Simulation summary

## Ca2Ga2SeS4 [P-3m1, no. 164]
HSE06+D3 results
volume: 22 Å^3/atom

## LiFeP [P4/nmm, no. 129]
DFT (r2SCAN) results
volume: 13 Å^3/atom

## Ag10Si4O13 [P-1]
r²SCAN+D4 results
volume: 13 Å^3/atom
lab value: volume = 13.58 Å³/atom (diffraction)

## MgPd7Au4 [P4/mmm, no. 123]
DFT (r2SCAN) results
volume: 16 Å^3/atom

## alpha-PbBiVO5
hybrid DFT (HSE06) results
volume: 17 Å^3/atom

## rocksalt NaBr [Fm-3m, no. 225]
r²SCAN+rVV10 results
volume: 26 Å^3/atom
lab value: volume = 26.64 Å³/atom (diffraction)

## Li2Mn3(BO3)3 [P1, no. 1]
r²SCAN+U results
volume: 10 Å^3/atom

## BaOsSi [P4/nmm]
vdW-DF3-opt2 results
volume: 25 Å^3/atom

## CaHf2Ir3 [P4/mmm, no. 123]
DFT (r2SCAN) results
volume: 18 Å^3/atom

## Hf3B3C [Cmcm]
DFT (PBEsol) results
volume: 11 Å^3/atom

## TiSe3 [P21/m, no. 11]
vdW-DF3-opt2 results
volume: 21 Å^3/atom

## beta-CdC2O4
DFT (r2SCAN) results
volume: 12 Å^3/atom
lab value: volume = 11.66 Å³/atom (293 K, diffraction)

## Y3As2Te [P-3m1]
r²SCAN+rVV10 results
volume: 26 Å^3/atom

## pyrochlore Lu2Pt2O7
r²SCANh results
volume: 12 Å^3/atom

## GeSb12O20 [I23, no. 197]
DFT (r2SCAN) results
volume: 15 Å^3/atom

## BaCa3SiN4 [I41/a, no. 88]
hybrid DFT (HSE06) results
volume: 16 Å^3/atom

## stannite Cu2ZnGeTe4
r²SCAN+rVV10 results
volume: 27 Å^3/atom

## ordered Mg0.2Hg0.8S [I-4m2, no. 119]
hybrid DFT (HSE06) results
volume: 25 Å^3/atom

## ScRh3Ge2 [P63/mmc, no. 194]
DFT (r2SCAN) results
volume: 15 Å^3/atom

## BiInTe [Pnma, no. 62]
HSEsol results
volume: 34 Å^3/atom

## Tb2O2Te [I4/mmm, no. 139]
DFT (r2SCAN) results
volume: 19 Å^3/atom
lab value: volume = 19.32 Å³/atom (diffraction)

## Cu6AlGe [Pmm2]
DFT (r2SCAN) results
volume: 12 Å^3/atom

## Tl6TeO6 [R-3, no. 148]
r²SCAN+U results
volume: 19 Å^3/atom
lab value: volume = 19.02 Å³/atom (diffraction)

## antiperovskite Er3TlC
DFT (PBEsol) results
volume: 22 Å^3/atom

## tetragonal FeS, without spin polarization
DFT (r2SCAN) results
volume: 17 Å^3/atom
lab value: FeS (P4/nmm): volume = 17.03 Å³/atom (298 K, diffraction)

## CaMgF4 [C2/c]
r²SCAN+rVV10 results
volume: 12 Å^3/atom

## luzonite-type In0.25Ga0.75N
hybrid DFT (HSE06) results
volume: 12 Å^3/atom

## Mn2CoSn [Imm2, no. 44]
DFT (r2SCAN) results
volume: 15 Å^3/atom

## mu-Nb7Fe6
DFT (r2SCAN) results
volume: 15 Å^3/atom

## GaSbS4 [P2/m, no. 10]
r²SCAN+rVV10 results
volume: 21 Å^3/atom

## Bi3Se2S [P-3m1, no. 164]
r²SCAN+D4 results
volume: 30 Å^3/atom

## rutile-type CoF2
r²SCAN+U results
volume: 12 Å^3/atom
lab value: volume = 11.68 Å³/atom (diffraction)